Computed values

We ran PBE+D3(BJ) on tetragonal AgCl2Cs and found that its enthalpy of formation is -1.4 eV per atom.
When a (110)-oriented slab of InN (indium mononitride) (about 11 Å thick) is calculated with HSE06@PBE, the calculated energy gap is 0.9 eV.
When CoAuIn2 (Cmmm) is calculated with LDA (remark: doubtful), the total magnetic moment per atom is 0.1 μ_B/atom.
When Ta2AsP (Imm2) is calculated with LDA, the mean atomic volume is 16 Å³/atom.
When Co2Si2TiV (P21/m) is calculated with LDA, the separation of the closest pair of atoms is 2.216 Å.
When S3Sb4Te3(010) (C2/m) (8.1 Å film) is calculated with LDA, the calculated smallest direct gap is 0.815 eV.
We ran PBE on a substitutional I impurity at the S site in a sheet of MoS2 (molybdenum(IV) sulfide) (12.5% I) (remark: doubtful) and found that its vacuum work function is 4.5 eV.
When Mg4STe3 (P3m1) is calculated with r2SCAN+rVV10, the calculated largest energy gap near the Fermi level is 2.344 eV and the calculated energy of the lowest unoccupied state relative to the highest occupied state is 2.344 eV.
When a substitutional Mo impurity at the Nb site in B2NbTi (Amm2) (1 in 7) is calculated with PBEsol (remark: doubtful: it relaxed to a cell whose proportions differ from the given one's by over 8%), the average DOS within approximately ±0.4 eV of the Fermi level is 0.384 states/eV per atom.
We ran r2SCAN+D4 on a two-dimensional crystal of 2H-gallium monosulfide (1 layer) and found that its IP is 6.6 eV. When GaS (P63/mmc) is measured, the ionisation energy is 6.5 eV (ultraviolet photoemission in ultrahigh vacuum).
We ran LDA on a sheet of PbI2 (Cmce) (1 layer) and found that its IP is 6.6 eV.
We ran PBE on NbSi6V2(001) (C222) (19.3 Å film) and found that its mean nearest-neighbour (NN) spacing is 2.507 Å, its slab thickness between the outermost nuclei is 17.43 Å and its separation of the closest pair of atoms is 2.446 Å.
When InLu2O6Sb (R3) is calculated with PBEsol, the calculated density is 8.280 g/cm^3, the mean nearest-neighbour (NN) spacing is 2.174 Å, the cell length a is 5.693 Å, the unit-cell parameter c is 14.63 Å, the average distance d_avg from Sb to the 3 nearest atoms is 2.281 Å and the average distance d_avg from In to the 3 nearest atoms is 2.176 Å.
We ran WC on N3NbTiZr(010) (Imm2) (6.6 Å film) (remark: doubtful: it includes the strain energy of another functional's geometry) and found that its surface energy per unit area is 1.6 J/m².
We ran PBEsol on KNbS2(11-20) (P63/mmc) (6.8 Å film) and found that its surface energy per unit area is 1.1 J/m².
When a two-dimensional crystal of AuBr (aurous bromide) (P42/ncm) (2 layers) is calculated with rev-vdW-DF2, the IP is 5.5 eV.
When NbO4V (Cmmm) is calculated with r2SCAN+rVV10, the highest spin moment of any atom is 1.761 μB.
We ran LDA on MoSe8TaW2 (P3m1) and found that its average DOS within approximately ±0.4 eV of the Fermi level is 0.202 states/eV per atom.
We ran HSE06 on beta-trigermanium tetranitride and found that its calculated energy gap is 3.2 eV.
We ran PBE+D3(BJ) on neutral O in an interstitial position in beta-zirconium chloronitride (24-atom cell, from the pure elements) and found that its defect formation enthalpy ΔH_f is 0.9 eV.
We ran PBE on the (010) surface of GeZrO4 (Cmmm) (10.0 Å film) (remark: doubtful: it includes the strain energy of another functional's geometry) and found that its surface energy per unit area is 1.1 J/m².
When Ga4PbSi (R3m) is calculated with PBEsol, the cell length a is 3.923 Å and the unit-cell parameter c is 28.03 Å.
We ran PBE+D3(BJ) on a neutral S-on-W antisite in MoS2Se2W (P3m1) (24-atom cell) (remark: doubtful: the moment doesn't fit the electron count, so bands are partly filled on this k-mesh) and found that its total spin magnetic moment of the cell is 0.512 μB and its highest spin moment of any atom is 0.058 μB.
When CO4Si (C2221) is calculated with PBE+D3, the mean clamped-ion dielectric constant is 2.727 and the static refractive index n(0) averaged over directions is 1.651.
When Cs4SnTeS3 (R3m) is calculated with r²SCAN (remark: doubtful: it includes the strain energy of another functional's geometry), the enthalpy of formation is -1.1 eV per atom.
We ran r²SCAN on a neutral C vacancy (next to 1 Nb and 5 Ta) in Ta3NbC4 (I4/mmm) (32-atom cell) and found that its mean radial displacement of the defect's first coordination shell (positive outward) is 0.035 Å and its largest host-atom relaxation distance is 0.062 Å.
We ran PET-MAD-S 1.6 (machine-learned potential) on AlGaSr(11-20) (P-6m2) (4.4 Å film) and found that its surface energy per unit area is 0.9 J/m².
When c-elemental silicon is calculated with LDA, the calculated energy gap is 0.5 eV. In experiments on it, the band gap is 1.11 eV (cubic).
When Mg2LaTaO6 (R-3) is calculated with PBEsol, the frequency of the lowest Γ-point optical mode (negative values denote imaginary frequencies) is 75.29 cm⁻¹, the mean clamped-ion dielectric constant is 4.336, the static refractive index n(0) averaged over directions is 2.082 and the signed birefringence (n_ε − n_ω) is 0.060.
When As3IZn2 (C2/c) is calculated with PBE, the separation of the closest pair of atoms is 2.456 Å.
We ran PBE on Ni2Pt(010) (P21/m) (4.0 Å film) and found that its mean nearest-neighbour (NN) spacing is 2.440 Å, its slab thickness between the outermost nuclei is 2.647 Å and its separation of the closest pair of atoms is 2.326 Å.
When Sb substituting for Sn in alpha-SnO (P4/nmm) (1 in 16) is calculated with optB88-vdW (remark: doubtful: it includes the strain energy of another functional's geometry), the substitutional energy is 1.3 eV.